## Ba6Ge25 (P4_132)
HSEsol results
heat of formation: -0.3 eV per atom

## AlB2-type ThSi2
HSE06+D3 results
heat of formation: -0.8 eV per atom
measured: formation enthalpy -0.6015 eV/atom (hexagonal, 298 K)

## Heusler Co2MnGe
PET-OMat (a learned potential that was trained on PBE), at its own relaxed structure and not DFT's results
V/N: 12 Å3/atom

## YbB6 (Pm-3m)
HSEsol results
calculated energy band gap: 0.0 eV
measured: band gap 0.32 eV (cubic hexaboride (CsCl-type arrangement), single crystal, 30 K, ARPES with K-dosing and non-parabolic dispersion fits)

## AlB2-type CrB2
rVV10 results
lattice parameter a: 2.955 angstrom
unit-cell parameter c: 3.066 angstrom
measured: a = 2.969 Å (hexagonal)

## Fe2P-type Pd2Ge
DFT (LDA) results
net magnetic moment μ: 0.0 μB/atom

## Gd4GaSbS9 (Aea2)
DFT-r2SCAN results
remark: in its own antiferromagnetic order
net magnetic moment μ: 0.0 μB/atom

## B1 PbS
MACE-MPA-0 (a learned potential that was trained on PBE), at its own relaxed structure and not DFT's results
V/N: 27 Å3/atom
measured: volume 26.15 Å³/atom (diffraction)

## ZrTe3O8 (Ia-3)
DFT-HSE06 results
calculated minimum vertical gap between the valence and conduction bands: 5.17 eV

## stibnite (Sb2S3)
BLYP results
remark: it relaxed far from the starting structure; of the electrons alone, at long wavelengths
index of refraction: 2.74
birefringence: 1.21
measured: refractive index 4.49 (stibnite, at 589.3 nm, lower of two directional values), size of the birefringence 0.22 (stibnite, single crystal, at 656 nm, difference of two measured principal indices)

## Li3NiCoMnO6 (C2)
vdW-DF-cx results
lattice parameter a: 4.949 angstrom
lattice constant b: 8.569 angstrom
unit-cell parameter c: 4.992 angstrom
β: 109.40 deg

## C40 TaSi2
SCAN results
net magnetic moment μ: 0.0 μB/atom

## rocksalt EuTe
AM05 results
longitudinal acoustic velocity (vL): 3.17 km s⁻¹
speed of sound (shear): 1.91 km s⁻¹
characteristic Debye temperature Θ: 189 K
measured: Debye temperature 134 K (NaCl type, diffraction, from X-ray Debye-Waller factors)

## zincblende CuCl (F-43m)
r2SCANh results
lattice parameter a: 5.375 angstrom
measured: a = 5.406 Å (γ, cubic, 298 K)

## ScCl3 (R-3)
DFT-r2SCAN results
heat of formation: -2.4 eV per atom
measured: formation enthalpy -925.1 kJ/mol (298 K)

## Re3B (Cmcm)
rVV10 results
remark: from a calculation that gave no moduli
elastic modulus C11: 568 GPa
elastic modulus C12: 249 GPa
elastic modulus C13: 247 GPa
elastic modulus C33: 522 GPa
elastic modulus C44: -42.5 GPa
elastic modulus C66: 226 GPa